Q: What does PW91 give for Ta substituting for Sc in ScCd3 (P63/mmc) (1 in 6) (remark: doubtful: it includes the strain energy of another functional's geometry)?
A: The substitution energy is 2.41 eV.

Q: What does WC give for ordoñezite (zinc antimonate)?
A: The calculated max. energy gap near E_F is 0.550 eV and the calculated HOMO-LUMO energy gap ΔE_HL is 0.550 eV.
Experimentally, it has a band gap of 3.35 eV (powder, UV-vis diffuse reflectance).

Task: estimate the HSE06@PBE result for a (100) slab of InAl2As3 (I-4m2, No. 119) (8.2 Å film).
Answer: calculated direct band gap 2.083 eV

Q: What does GGA-PBEsol give for a (10-10) slab of Ta2NbP3 (P-62m, No. 189) (19.7 Å film)?
A: The surface formation energy is 2.83 J m-2.